Computed values

[PBEsol+U] PrRh₂Si₂ (space group I4/mmm), (100) face, 6.1 Å thick layer: E_vac − E_F = 4.0 eV
[optPBE-vdW] La₃NiIn₃Ge₂ (space group P6̄2m), (101̄0) face, 19.4 Å thick layer: E_vac − E_F = 3.1 eV
[HSE12] V₂WFe (space group Fm3̄m), (110) face, 8.3 Å thick layer (remark: doubtful): E_vac − E_F = 4.8 eV
[GGA-PBEsol] NiAu₂Zn₃, thin (101)-oriented layer, thickness ≈ 9 Å, indices referred to the ordered cell, Ag substituted for the outermost Au: E_vac − E_F = 4.3 eV
[LDA] Cr4Al, (110) film, about 9 Å thick ({310} on the underlying cubic axes) (remark: doubtful: the pseudopotential, basis or grid may have caused an error): E_vac − E_F = 3.4 eV
[vdW-DF-cx] layered perovskite SRO214, (001) face, 12.7 Å thick layer: E_vac − E_F = 2.2 eV
[rVV10] TiTaSn (space group I4/mmm), (001) face, 7.3 Å thick layer: E_vac − E_F = 4.3 eV
[rev-vdW-DF2] Zr₄GaSi, thin (101)-oriented layer, thickness ≈ 8 Å, indices referred to the ordered cell, Sn substituted for the outermost Ga: E_vac − E_F = 3.7 eV
[LDA] AuCu (space group Pm-3m), (110) surface, 10.8 Å film: E_vac − E_F = 5.3 eV
[r²SCAN] VMo₄ (space group R3̄m), (0001) face, 4.5 Å thick layer: E_vac − E_F = 3.7 eV
[HSE] YAuSi (space group Pnma), (001) face, 7.7 Å thick layer: E_vac − E_F = 3.0 eV
[r²SCAN] Hf₃Ir₂RhAl₃ (space group P6̄2m), (101̄0) face, 18.6 Å thick layer: E_vac − E_F = 4.2 eV
[optB88-vdW] Sc3GeN (space group P4/mbm), (100) surface, 12.2 Å film: E_vac − E_F = 2.8 eV
[r²SCAN] ruthenium monoboride (RuB), thin (112̄0)-oriented layer, thickness ≈ 7 Å, Co substituted for the outermost Ru: E_vac − E_F = 4.2 eV
[HSE] Cu3Au-type TiPt₃, (311) face, 5.9 Å thick layer: E_vac − E_F = 4.8 eV; vs lab value: TiPt3 (Pm-3m): work function = 5.02 eV (single crystal, (111) face, ultraviolet photoelectron spectroscopy)
[LDA] CoCu₅Sn₆ (space group R3̄), (112̄0) face, 3.5 Å thick layer: E_vac − E_F = 4.6 eV